Simulation summary

1. Al$_2$PN in R3m: PET-OMat-S (machine-learned potential) enthalpy of formation -0.70 eV atom⁻¹
2. SbB7N8 in Amm2: DFT-PBE (remark: doubtful) density of states within about 0.4 eV of the Fermi energy 0.163 states/eV per atom
3. ordered Hg$_{0.5}$Zn$_{0.5}$Ga$_2$S$_4$ in C2, at 6 GPa: DFT-PBE m$_h$* (harmonic average over directions) 0.406 m0
4. RuPt in R-3m, +1% biaxial strain in the (0001) plane, other dimensions held: PET-MAD-S 1.6 (machine-learned potential) lowest optical phonon frequency at Γ (imaginary shown as negative) 117.3 1/cm
5. chalcopyrite CuGaSe2 in I-42d, -0.5% uniaxial strain along [110]: revPBE+D3(BJ) strain energy per atom 0.142 meV atom⁻¹, uniaxial stress σ (positive in tension) -0.405 GPa
6. Na$_3$WN$_3$ in Cc, +0.5% biaxial strain in the (010) plane: DFT-PBE strain energy per atom 0.177 meV atom⁻¹, mean in-plane stress σ$_∥$ (positive = tensile) 0.465 GPa
7. CrN in Fm$\bar{3}$m, on the lattice of NbN: DFT (LDA) density of states within about 0.2 eV of the Fermi energy 1.154 states/eV per atom, spin polarisation near the Fermi level 75.98 %, largest local spin magnetic moment μ$_{spin}$ 2.383 μ_B; vs experimental value: unstrained CrN (Fm-3m): ordered moment = 2.4 μB (for Cr, in the orthorhombic phase below the Néel point, by neutron diffraction)
8. ordered CdS$_{0.2}$Se$_{0.4}$Te$_{0.4}$ in R3m, -1% uniaxial strain along [0001]: DFT-PBE volume per atom 31.4 A^3/atom
9. BiSbTe$_3$ in Cc, at 1 GPa: DFT-PBE longest center-to-vertex distance in the Bi coordination polyhedron 3.615 Å, volume strain ε$_V$ -5.188 %
10. ordered Sn$_{0.25}$Ge$_{0.25}$Si$_{0.5}$O$_2$ in C2: revPBE calculated minimum vertical band gap 3.629 eV
11. LaYAl$_2$O$_6$ in R32: DFT (LDA) lowest optical phonon frequency at Γ (imaginary shown as negative) -91.46 1/cm, average electronic part of the relative permittivity 4.480, direction-averaged n(0) 2.117, Δn (n$_e$ − n$_o$) -0.035
12. CaCO$_3$ in Ama2, at 5 GPa: DFT (r2SCAN) calculated VBM–CBM gap 5.09 eV
13. Mg2HgTe3 in Imm2: DFT-PBE volume per atom 35.2 A^3/atom
14. orthorhombic GdScO$_3$, +0.8% uniaxial strain along [010]: DFT-PBEsol a-axis lattice constant 5.714 Å, lattice parameter b 7.972 Å, unit cell dimension c 5.441 Å, density 6.705 g/cm^3, mean NN distance 2.121 Å, smallest first-neighbour distance of gadolinium 2.250 Å; vs experimental value: GdScO3 (orthorhombic perovskite, Pnma): a = 5.481, c = 7.929 Å (Pbnm setting, on the paper's own axes); unstrained GdScO3 (perovskite, Pnma): density = 6.638 g/cm³ (from unit-cell volume)
15. CuGaO$_2$ in R3m: SevenNet-l3i5 (machine-learned potential) (remark: without LO-TO splitting) highest Γ-point phonon frequency 564 1/cm; vs experimental value: CuGaO2 (rhombohedral delafossite, R-3m): highest zone-centre phonon = 729 cm⁻¹ (Raman spectroscopy)
16. β-Si$_3$N$_4$ in P6$_3$/m, +1.2% biaxial strain in the (0001) plane: DFT-PBEsol lowest optical phonon frequency at Γ (imaginary shown as negative) 181.7 1/cm, average electronic part of the relative permittivity 4.337; vs experimental value: unstrained Si3N4 (P63/m): electronic permittivity = 4
17. Ga3AlP2As2 in Pmm2, +2% uniaxial strain along [001]: DFT-PBE volume per atom 22.4 A^3/atom
18. Rb$_4$HfPtBr$_{12}$ in P$\bar{3}$m1: DFT-PBEsol enthalpy of formation -1.45 eV atom⁻¹
19. TaSiC$_2$ in P3m1: PET-OMat-S (machine-learned potential) lowest optical phonon frequency at Γ (imaginary shown as negative) 40.87 1/cm
20. Fe$_2$CoNi in P4/mmm, -2.25% biaxial strain in the (001) plane, other dimensions held: DFT (LDA) net magnetization 1.93 μB per atom
21. TiTaCu$_6$ in Pmm2, +3.6% shear strain between [100] and [001]: DFT (LDA) calculated VBM–CBM gap 0.00 eV
22. AgCu$_2$Sn in R$\bar{3}$m, at 4.5 GPa: DFT (r2SCAN) density of states within about 0.2 eV of the Fermi energy 0.210 states/eV per atom
23. PtInSn in P$\bar{4}$m2: PET-OMat-S (machine-learned potential) transverse acoustic velocity v$_T$ in polycrystalline form 1.557 km/s, Θ$_D$ (elastic) 184.2 K
24. MgGeSb$_2$ in Pna2$_1$: DFT-PBEsol enthalpy of formation -0.03 eV atom⁻¹
25. HfSi$_5$N$_8$ in Pm: DFT-PBE (remark: doubtful: it includes the strain energy of another functional's geometry) enthalpy of formation -1.13 eV atom⁻¹
26. ErTaC$_2$ in R$\bar{3}$m: SevenNet-0 (machine-learned potential) G$_H$ 100.3 GPa, polycrystalline Young's modulus (Hill) 256.7 GPa, C$_{11}$ 310.6 GPa, C$_{12}$ 106.2 GPa, C$_{13}$ 145.2 GPa, C$_{33}$ 346.5 GPa
27. rock-salt NbC in Fm-3m: DFT (LDA) (remark: doubtful) average v$_F$ 8.156 10⁵ m/s
28. PbAl$_2$HfO$_6$ in R32: r²SCAN+rVV10 calculated VBM–CBM gap 2.75 eV
29. Sm2YCdZn4 in R-3m, -3% uniaxial strain along [0001]: DFT (LDA) net magnetization 1.49 μB per atom
30. Pb$_3$S$_2$Se in P$\bar{3}$m1: PET-OMat-S (machine-learned potential) volume per atom 28.0 A^3/atom
31. zinc-blende ZnO, +2% biaxial strain in the (111) plane, other dimensions held: PBEsol+D3(BJ) strain energy per atom 10.47 meV atom⁻¹, mean in-plane stress σ$_∥$ (positive = tensile) 6.684 GPa
32. ordered CoGe$_{0.4}$Si$_{0.6}$ in P4/mmm, at 8 GPa: DFT-PBEsol volume strain ε$_V$ -3.534 %